Calculated properties

* tetragonal AgGaSnSiP4 (space group #112): DFT (r2SCAN) lattice thermal conductivity along the a axis at 300 K from the Boltzmann transport equation with r2SCAN 15.33 W m⁻¹ K⁻¹, κ_lat,b (300 K, BTE, r2SCAN) 15.33 W m⁻¹ K⁻¹, c-axis lattice thermal conductivity at 300 K from the Boltzmann transport equation with r2SCAN 13.15 W m⁻¹ K⁻¹, κ-weighted median phonon MFP (r2SCAN, BTE, 300 K) 371.6 nm, Tr(κ_L)/3 of the isotopically pure material at 300 K (BTE, r2SCAN functional) 14.90 W m⁻¹ K⁻¹, 4ph scattering rate Γ_4ph normalised by the total rate for heat-carrying modes at 300 K (BTE with r2SCAN force constants) 8.9 %
* orthorhombic NdCrSe3 (space group #62): DFT (r2SCAN) (remark: 4f moments left out) maximum magnetic moment on an individual atom 2.89 Bohr magnetons, magnetisation μ_0M 0.00 T, magnetic energy difference ΔE = E_other − E_FM (lowest-energy other order) -10 meV per magnetic atom
* CaGd2ThAs4 (space group P2/m): r2SCAN+rVV10 volumetric mass density 7.04 g/cm³, energy relative to the most stable decomposition products 20 meV per atom, cohesive energy 5.33 eV atom⁻¹, N(E_F) 0.06 per eV per atom
* rhombohedral GdAlSiO (space group #166): DFT (r2SCAN) B_0 96 GPa
* CsInTe2 (space group I4/mcm), temperature: 300: Boltzmann equation in r2SCAN+rVV10 isotropically averaged lattice contribution to the thermal conductivity at 300 K (vdW-corrected r2SCAN) 1.29 W m⁻¹ K⁻¹, lowest directional κ_L at 300 K (r2SCAN, phonon BTE) 0.90 W m⁻¹ K⁻¹, r2SCAN Boltzmann-transport lattice thermal conductivity anisotropy (highest/lowest direction) at 300 K 2.32, mean phonon Γ/ω at 300 K (r2SCAN BTE) 2.16 %, wave-like tunneling fraction of the lattice thermal conductivity at 300 K from the Boltzmann transport equation with r2SCAN 4.97 %
* tetragonal MnGeN2 (space group #122): hybrid DFT (HSE06) calculated band gap E_g 2.7 eV; vs lab value: MnGeN2 (Pna21): band gap 2.5 eV (powder, diffuse reflectance)
* monoclinic Sm2Au9Al3 (space group #15): the Hubbard-I limit (on PBEsol, with multiplets scaled to measurement) f-ion valence in the Hubbard-I approximation 3, energy to transfer an electron from the valence band to the f shell (Hubbard-I) 0.9 eV
* orthorhombic SrSb2Te8Se2 (space group #20): HSEsol magnetization M 0.0 Bohr magnetons per atom
* LiCoPd2Be14 (space group P3m1), spin-orbit: if heavy: DFT (r2SCAN) r2SCAN resistivity of a square wire of width 8 nm at 300 K, including any spin-orbit correction 31.3 μΩ cm
* orthorhombic PbCuCrS3 (space group #63), double counting: following, bands: r2scan, kelvin: 600, wavelength: 633: r2SCAN+DMFT at 600 K with no U on the anions, paramagnetic, at long wavelengths long-wavelength refractive index from DMFT 3.96
* CsCaInS3 (space group Pnma): vdW-DF3-opt2 average volume per atom 28 Å³ per atom
* tetragonal RuVO4 (space group #113): r2SCANh calculated lowest direct bandgap 0.75 eV, volumetric mass density 5.92 g/cm³, energy relative to the most stable decomposition products 24 meV per atom
* monoclinic Cs2RbCuSiTe4 (space group #8): DFT (r2SCAN) calculated band gap E_g 1.2 eV
* BeGeP2 (space group I-42d), (213) surface: DFT (r2SCAN) (remark: may be polar) specific surface energy 1.3 J/m2
* triclinic PdCr2F8 (space group #2), temperature: 300: Boltzmann equation in the hybrid HSE06 mean relative phonon linewidth at 300 K (HSE06) 1.9 %, proportion of lattice thermal conductivity due to interband phonon tunnelling at 300 K (Boltzmann transport, HSE06) 5.65 %
* tetragonal CaHf3S6 (space group #141): r2SCAN+rVV10 ΔE_f -1.9 eV atom⁻¹